Computed values

When triclinic C6F26IrO6Sb4W (P1, No. 1) is calculated with r²SCAN+rVV10, the shear modulus μ is 8 GPa and the modulus of elasticity is 20 GPa.
We ran r2SCAN on tetragonal MgPd5Si (P4/mmm, No. 123) and found that its computed band gap is 0.00 eV.
We ran r²SCAN+rVV10 on the (211) surface of cubic Au3Nd3Sb4 (I-43d, No. 220) and found that its E_surf is 1.16 J/m².
We ran r2SCAN on the (311) surface of double perovskite Ba2InO6Ta and found that its E_surf is 1.32 J/m².
We ran r2SCAN on cubic CuPt5Se8 (F-43m, No. 216) and found that its V/N is 20.7 Å3/atom.
When Sm2As4O9 (P-1) is calculated with r²SCAN+rVV10 (remark: 4f moments left out), the net spin moment is 0.00 μB/atom.
When Fe3P (I-4) is measured, the bulk modulus is 162.1 GPa (single crystal, 300 K, single-crystal XRD in a diamond anvil cell with neon). When schreibersite (Fe3P) is calculated with r2SCAN, the compression modulus is 178 GPa.
We ran r2SCAN on orthorhombic O2Sb (Pnna, No. 52) and found that its net spin moment is 0.00 μB/atom.
We ran r²SCAN+rVV10 on monoclinic Ge2Te3 (C2/m, No. 12) and found that its crystallographic density Dx is 4.95 g/cm^3, its decomposition energy ΔEd (compound minus competing phases) is 53 meV per atom and its cohesive energy is 3.11 eV/atom.
We ran r2SCAN on the (112) surface of tetragonal CuPd3 (I4/mmm, No. 139) and found that its E_surf is 1.52 J/m².
We ran G₀W₀@r²SCAN (with r²SCAN's spin-orbit coupling added) on triclinic ordered LaSe1.75S0.25 (P1, No. 1) and found that its computed minimum direct band gap (G0W0+SOC) is 1.54 eV and its computed difference between the direct and fundamental band gaps (G0W0+SOC) is 0.77 eV.
We ran r²SCAN+U on Ni2VO2(BO3) (P21212) and found that its crystallographic density Dx is 5.05 g/cm^3 and its decomposition energy ΔEd (compound minus competing phases) is 27 meV per atom.
When the (11-20) surface of Sn16TeS31 (R3m) is calculated with r2SCAN, the E_surf is 0.41 J/m².
When trigonal Al2Mg2S2Se3 (P-3m1, No. 164) is calculated with optB86b-vdW, the crystallographic density Dx is 3.36 g/cm^3 and the decomposition energy ΔEd (compound minus competing phases) is 6 meV per atom.
When the (001) surface of orthorhombic Co3FeGe (Cmcm, No. 63) is calculated with r2SCAN, the E_surf is 2.02 J/m².
We ran r²SCAN+rVV10 on the (10-1) surface of imiterite (Ag2HgS2) and found that its E_surf is 0.55 J/m².